First-principles data

Compound & Space group & System & experiment & Method & Remark & Top optical phonon [cm⁻¹] \\
\hline
AlN₂Y & C2/m, no. 12 & - & - & PBE & without LO-TO splitting & 782 \\
BSc₂Si₂ & I4/mmm, no. 139 & - & - & PBE & without LO-TO splitting & 916 \\
AlGaSb₂ & R3m, no. 160 & -2.4% biaxial strain in the (0001) plane & - & PBEsol & without LO-TO splitting & 327 \\
AuCd & P6₃/mmc, no. 194 & - & - & PBEsol & without LO-TO splitting & 175 \\
BiBr₆Cs₂Li & Fm3̄m, no. 225 & -0.5% uniaxial strain along [111] & - & PBEsol & without LO-TO splitting & 207 \\
PbSeTeZn & R3m, no. 160 & - & - & PET-MAD-S 1.6 (machine-learned potential) & without LO-TO splitting & 179 \\
NbPt2Si3 & Pmc21 & - & - & PET-OMat-S (machine-learned potential) & without LO-TO splitting & 391 \\
Ca2TiPbO6 & Fm-3m & - & - & WC & without LO-TO splitting & 845 \\
antifluorite Li₂O & - & - & highest zone-centre phonon 520 cm⁻¹ (antifluorite, powder, Raman spectroscopy) & PBEsol & without LO-TO splitting & 537 \\
W2Mo2Se7Te & P3m1 & - & - & PBE+D3(BJ) & without LO-TO splitting & 346 \\
MnPb₂Sr & I4/mmm, no. 139 & - & - & PET-OMat-S (machine-learned potential) & not the ground state; without LO-TO splitting & 170 \\
AlAsGaSb & R3m, no. 160 & - & - & LDA & without LO-TO splitting & 330 \\
C₄V₃W & P3̄m1, no. 164 & - & - & PET-MAD-S 1.6 (machine-learned potential) & without LO-TO splitting & 710 \\
Al₂AsGa₄P₅ & Pmm2, no. 25 & - & - & GFN1-xTB (tight binding) & without LO-TO splitting & 398 \\
BiNaO₃ & R3c, no. 161 & started as R3c & - & SevenNet-0 (machine-learned potential) & without LO-TO splitting & 580 \\
HfO₄Zr & I4₁/a, no. 88 & +4.5% biaxial strain in the (001) plane, other dimensions held & - & PBEsol & without LO-TO splitting & 633 \\
CdO₂Zn & P3m1, no. 156 & at 5 GPa & - & PBEsol & without LO-TO splitting & 571 \\
B₂NP & P3m1, no. 156 & - & - & LDA & without LO-TO splitting & 990 \\
tetragonal MoSi₂ & - & - & highest zone-centre phonon 440 cm⁻¹ (Raman scattering) & PBEsol & without LO-TO splitting & 434 \\
Al₂PSb & R3̄m, no. 166 & - & - & LDA & without LO-TO splitting & 313 \\
HfS₄Zr & Pmmn, no. 59 & - & - & LDA & without LO-TO splitting & 381 \\
BiBr₄Tl & Cmmm, no. 65 & - & - & PBEsol & without LO-TO splitting & 157 \\
4H-CSi & P6₃mc, no. 186 & -0.8% biaxial strain in the (0001) plane & unstrained CSi (3-layer polytype, F-43m): highest zone-centre phonon 795 cm⁻¹ (Raman) & PBEsol & without LO-TO splitting & 914 \\
NiRu & P4/mmm, no. 123 & on the lattice of NiFe & - & SevenNet-l3i5 (machine-learned potential) & without LO-TO splitting & 339 \\